DFT results

Formula & Symmetry & Theory & Remark & Result & observed \\
\hline
Ge2TcO6 & Pbcn, No. 60 & r2SCAN meta-GGA & - & maximum on-site magnetic moment 1.60 μ_B; saturation magnetisation μ_0M_s 0.00 T; FM stabilisation energy against the most favourable competing order -118 meV per magnetic atom & - \\
Cr2InC & P6_3/mmc, No. 194 & r2SCAN meta-GGA & - & maximum on-site magnetic moment 2.07 μ_B; saturation magnetisation μ_0M_s 0.00 T; abs((N_↑ − N_↓)/(N_↑ + N_↓)) at EF 0.00 %; FM stabilisation energy against the most favourable competing order -150.6 meV per magnetic atom & - \\
V2CuSn & P-1, No. 2 & r2SCAN meta-GGA & - & maximum on-site magnetic moment 1.87 μ_B; saturation magnetisation μ_0M_s 0.00 T; abs((N_↑ − N_↓)/(N_↑ + N_↓)) at EF 0.00 % & - \\
BaMnGe & P4/nmm, No. 129 & r2SCAN meta-GGA & - & maximum on-site magnetic moment 4.09 μ_B; saturation magnetisation μ_0M_s 0.00 T; abs((N_↑ − N_↓)/(N_↑ + N_↓)) at EF 0.00 %; FM stabilisation energy against the most favourable competing order -231 meV per magnetic atom & ordered moment 3.7 μB (powder, for Mn, neutron diffraction) \\
Mg3Mn2N4 & P42/n & r2SCAN meta-GGA & - & maximum on-site magnetic moment 2.85 μ_B; saturation magnetisation μ_0M_s 0.00 T; FM stabilisation energy against the most favourable competing order -189 meV per magnetic atom & - \\
MnPdGa & I4mm & r2SCAN meta-GGA & - & maximum on-site magnetic moment 4.08 μ_B; saturation magnetisation μ_0M_s 1.13 T; abs((N_↑ − N_↓)/(N_↑ + N_↓)) at EF 22 %; FM stabilisation energy against the most favourable competing order 10.5 meV per magnetic atom & - \\
Ca2VO4 & Pbca, No. 61 & r²SCAN+U & - & maximum on-site magnetic moment 0.76 μ_B; saturation magnetisation μ_0M_s 0.00 T; FM stabilisation energy against the most favourable competing order -35 meV per magnetic atom & - \\
SrV3Si2 & P2/m & r2SCAN meta-GGA & - & maximum on-site magnetic moment 0.94 μ_B; saturation magnetisation μ_0M_s 0.00 T; abs((N_↑ − N_↓)/(N_↑ + N_↓)) at EF 0.00 %; FM stabilisation energy against the most favourable competing order -11 meV per magnetic atom & - \\
Ni2Co2SeS7 & Pm, No. 6 & r2SCAN meta-GGA & - & maximum on-site magnetic moment 1.37 μ_B; saturation magnetisation μ_0M_s 0.38 T; abs((N_↑ − N_↓)/(N_↑ + N_↓)) at EF 99 %; FM stabilisation energy against the most favourable competing order 8 meV per magnetic atom & - \\
CaMn3Tc4O12 & Im-3 & r²SCAN+U & - & maximum on-site magnetic moment 4.14 μ_B; saturation magnetisation μ_0M_s 0.00 T; FM stabilisation energy against the most favourable competing order -168 meV per magnetic atom & - \\
BaHfAg4 & Cmmm, No. 65 & r2SCAN meta-GGA & the magnetic order is undecided & maximum on-site magnetic moment 0.31 μ_B; saturation magnetisation μ_0M_s 0.05 T; abs((N_↑ − N_↓)/(N_↑ + N_↓)) at EF 7 %; FM stabilisation energy against the most favourable competing order 0.0 meV per magnetic atom & - \\
LaFe2SiC & Cmcm, No. 63 & r2SCAN meta-GGA & - & maximum on-site magnetic moment 2.19 μ_B; saturation magnetisation μ_0M_s 0.00 T; abs((N_↑ − N_↓)/(N_↑ + N_↓)) at EF 0.00 %; FM stabilisation energy against the most favourable competing order -153 meV per magnetic atom & - \\